BeCd$_4$Te$_5$ (space group R3m, #160) was studied in r2SCANh+SOC, where its calculated E$_g$ equals 1.6 eV.
Within LDA, monoclinic aluminum niobate (space group C2/m, #12) (+2% biaxial strain in the (001) plane, other dimensions held) is found to have a calculated E$_g$ of 3.4 eV.
Within HSE06, ordered Cd$_{0.6}$Hg$_{0.4}$S$_{0.2}$Te$_{0.8}$ (space group Imm2, #44) is found to have a calculated E$_g$ of 0.7 eV.
In$_4$N$_3$As (space group P3m1, #156) (-2.4% uniaxial strain along [0001]) was studied in HISS, where its calculated E$_g$ equals 0.0 eV.
NiAs-type beryllium telluride was studied in r2SCAN+D3(BJ), where its calculated E$_g$ equals 0.0 eV. In experiments on BeTe (zincblende, F-43m), the band gap is 2.7 eV.
Sr2Li2AsPO8 (space group Amm2) was studied in PBEsol, where its calculated E$_g$ equals 3.7 eV.
ScAuO (space group P4/nmm) was studied in HSE06, where its calculated E$_g$ equals 0.0 eV.
AlBN$_2$ (space group Pmc2$_1$, #26) (-3.6% biaxial strain in the (100) plane, other dimensions held) was studied in optPBE-vdW, where its calculated E$_g$ equals 4.8 eV.
magnesium selenate (space group Pmn2$_1$, #31) was studied in r2SCAN+D3(BJ), where its calculated E$_g$ equals 4.0 eV.
MgZn2O3 (space group P3m1) (+1.5% biaxial strain in the (0001) plane) was studied in r2SCAN, where its calculated E$_g$ equals 1.7 eV. Measurements on MgZn2O3 (alloy, P63mc) find a band gap of 3.99 eV (film, optical transmission).
Within HSE06, SnGe$_5$Se$_5$Te (space group P3m1, #156) is found to have a calculated E$_g$ of 0.6 eV.
Pt$_5$TiP (space group P4/mmm, #123) was studied in r2SCAN, where its calculated E$_g$ equals 0.0 eV.
Within HSE06, CrB-type tantalum monoboride (+3% shear strain between [100] and [010]) is found to have a calculated E$_g$ of 0.0 eV. In experiments on unstrained TaB (Cmcm), the band gap is 0 eV (a metal, no gap).
Within HSE06, CoFe$_2$Si (space group F$\bar{4}$3m, #216) (on the lattice of Fe2CoGe) is found to have a calculated E$_g$ of 0.0 eV.
HgGa4P4Se (space group R3m) (+1.5% biaxial strain in the (0001) plane, other dimensions held) was studied in r2SCAN, where its calculated E$_g$ equals 1.1 eV.
Cu3Au-type CdPt$_3$ (+1.6% biaxial strain in the (001) plane) was studied in r2SCAN+SOC, where its calculated E$_g$ equals 0.0 eV.